Formula  Symmetry  System  Functional  Remark  Result  measured
P₂O₃  No. 11  -  PET-MAD-S 1.6+D3(BJ) (machine-learned potential)  -  V/N 15.1 Å^3/atom  volume = 16.60 Å³/atom (diffraction)
CaTiN2  Pmmn  -  PBEsol  -  computed minimum direct band gap 0.595 eV  -
Au₆In₅Bi  No. 155  -  OFR2  -  computed band gap 0.00 eV  -
InGa₅Sb₃As₃  No. 25  -  SevenNet-0 (machine-learned potential)  -  K_0 44 GPa  -
In₂Al₄As₅Bi  No. 156  -2.25% (0001) biaxial strain  HSE06  -  computed minimum direct band gap 0.431 eV; strain energy per atom 12.30 meV atom⁻¹; average in-plane normal stress (+ tensile, − compressive) -3.535 GPa  -
IrGa2  C2/m  -  r2SCAN  -  enthalpy of formation -0.45 eV per atom  -
Ca₂H₃Br  No. 164  +1.6% axial strain in the [0001] direction  HSE06  -  computed band gap 2.49 eV  -
Ag₃AuCd₂O₈  No. 2  -3.6% (010) biaxial strain  r2SCAN  doubtful  directionally averaged hole effective mass (harmonic mean) 2.596 m0  -
C₆H₄F₄Br₂N₂  No. 2  -  rVV10  doubtful  directionally averaged hole effective mass (harmonic mean) 1.652 m0  -
Ag₂AlBO₄  No. 82  -  HSE06  -  computed band gap 2.49 eV  -
Pb₂MgSe₃  No. 71  -  r2SCAN  -  computed minimum direct band gap 1.510 eV  -
Cs₂MnF₅  No. 123  -  PBEsol  not the ground state; doubtful: the gap is so narrow that the bands may be inverted  effective mass of electrons 3.40 m0  -
PbSi₂Ge₃  No. 21  -  PET-MAD-S 1.6 (machine-learned potential)  -  enthalpy of formation 0.14 eV per atom  -
NiAg₈  No. 139  -  PBEsol  doubtful: the k-mesh, or the interpolation on it, may be too coarse  mean density of states in a window of roughly ±0.2 eV centred on E_F 0.333 states/eV per atom  -
Ni₃Ga  No. 139  -  HISS  -  mean density of states in a window of roughly ±0.2 eV centred on E_F 0.390 states/eV per atom; mean carrier speed at the Fermi energy 5.592 10⁵ m/s  -
PtF₃  No. 150  -  r2SCAN  -  lattice parameter a 5.531 angstrom; c 7.279 angstrom; theoretical density 6.511 g/cc; average nearest-neighbor distance 2.024 angstrom  -